DFT results

According to PBEsol, AlBN2 [No. 115] ((110) biaxial strain, ε = +1.5%) has a perpendicular strain ε⊥ along the (110) normal of -1.331 %. At the r2SCAN level, Co5V4Nb [No. 123] (cell parameters taken from NbV4Rh5) shows a ⟨dNN⟩ of 2.613 angstrom and a ⟨dNN⟩ (Co site, 12-fold coordination) of 2.701 angstrom. According to SG4, Al2Te3 [No. 109] (uniaxially strained by +3.6% along [110]) has a cell volume per atom of 34.4 Å3/atom. At the HSE06 level, WHfO5 [No. 12] (Cm chemical order, 86% hetero-pairs) shows a computed bandgap of 3.54 eV. According to LDA, InV4C2As [No. 187] (remark: doubtful: it includes the strain energy of another functional's geometry) has an enthalpy of formation of -0.53 eV atom⁻¹. At the Hartree-Fock level, AlGa4CuTe8 [No. 111] (uniaxially strained by +3% along [001]) shows a strong-absorption onset (α = 10 μm⁻¹) of 6.389 eV, a reflectance R at λ = 589 nm of 14.37 %, an index of refraction at 589 nm of 2.221, an imaginary refractive index (589 nm) of 0.000, an index of refraction at 193 nm of 3.019 and an imaginary refractive index (193 nm) of 0.183. At the MACE-MPA-0 (machine-learned potential) level, SnCaN2 [No. 129] shows an enthalpy of formation of -0.30 eV atom⁻¹. As measured, MnP (Pnma) has a formation enthalpy of -27 kcal/mol (298 K). At the LDA level, MnP [Pnma] (remark: doubtful: it includes the strain energy of another functional's geometry) shows an enthalpy of formation of -0.72 eV atom⁻¹. According to PET-OMat-S+D3(BJ) (machine-learned potential), Zr2Sn2S5Se3 [P3m1] has an enthalpy of formation of -1.00 eV atom⁻¹. At the WC level, NiRuGe2Si2 [No. 166] shows a mean density of states in a window of roughly ±0.2 eV centred on EF of 0.404 states/eV per atom. According to r2SCAN, AlAg2BSe4 [No. 82] has an enthalpy of formation of -0.43 eV atom⁻¹. According to rVV10, C52H32N6 [P-1] (at 1 GPa) has a lowest zone-centre optic mode frequency (negative when imaginary) of 41.39 cm-1. According to Stillinger-Weber (force field), Zn4Hg3Te7 [No. 160] ((0001) biaxial strain, ε = -4.5%) has an E_strained − E_unstrained of 29.93 meV atom⁻¹ and a ⟨σ∥⟩ (tension positive) of -3.417 GPa. According to PBEsol, Zn2Sn4S3Se3 [No. 12] (under 3 GPa pressure) has a cell volume per atom of 21.4 Å3/atom. At the HSE06 level, Ga2Cu6Ca [No. 123] shows a K0 of 82 GPa. At the PBEsol level, GaV2S4 [No. 227] (remark: not the ground state) shows a K0 of 90 GPa. At the BEEF-vdW level, Pd5Co3 [No. 123] shows a computed bandgap of 0.00 eV. According to r2SCAN, PbAu [No. 194] has a density ρ of 13.16 g/cc, a ⟨dNN⟩ of 2.910 angstrom, an a-axis lattice constant of 4.562 angstrom, a lattice constant c of 5.659 angstrom and a ⟨dNN⟩ (Pb site, 6-fold coordination) of 2.990 angstrom. According to PBEsol, ZnHg3STeSe2 [No. 38] has an enthalpy of formation of -0.23 eV atom⁻¹. At the EAM (force field) level, Au8Mg [No. 139] shows a cell volume per atom of 17.3 Å3/atom. According to PBEsol, Ni3Pt4Cu [P4/mmm] (+1% uniaxial strain along [001]) has an a-axis lattice constant of 2.684 angstrom, a lattice constant c of 14.41 angstrom, a density ρ of 16.31 g/cc, a ⟨dNN⟩ of 2.609 angstrom, a d_min(Pt–first shell) of 2.598 angstrom and a distance from Pt to its farthest first-shell neighbor of 2.684 angstrom. According to SevenNet-0 (machine-learned potential), Hg2Mg5S7 [I-4m2] has a K0 of 52 GPa. According to PET-OMat-S (machine-learned potential), Al2Fe3Ge [No. 164] has a lowest zone-centre optic mode frequency (negative when imaginary) of 169.6 cm-1. According to PET-OMat-S (machine-learned potential), In2PtLu6 [No. 189] (remark: without LO-TO splitting) has an ω_max(Γ) of 122 cm-1. Measurements on SnCo2Hf (Fm-3m) find a saturation moment per atom of 0.5025 μB (polycrystal, SQUID magnetometry). At the r2SCAN level, SnCo2Hf [No. 131] (AFM, alternating (100) planes) (remark: doubtful) shows a magnetization M of 0.00 Bohr magnetons per atom. At the r2SCAN level, Sb3Se2S2 [No. 12] shows an enthalpy of formation of -0.12 eV atom⁻¹. At the SOGGA level, CsAs4N3O6 [No. 191] shows an electron band mass of 0.43 m0. According to HSE06, HgSnSTe [P21/m] has a computed bandgap of 0.00 eV. At the LDA level, AlInSbAs [No. 156] shows a cell volume per atom of 27.8 Å3/atom. At the LDA level, CrAs2Se6 [No. 146] shows a magnetization M of 0.22 Bohr magnetons per atom. According to r2SCAN+rVV10, SiBi4Se7 [No. 164] has an enthalpy of formation of -0.33 eV atom⁻¹. According to HISS, AlAsSSe3 [P1] has a computed bandgap of 2.42 eV.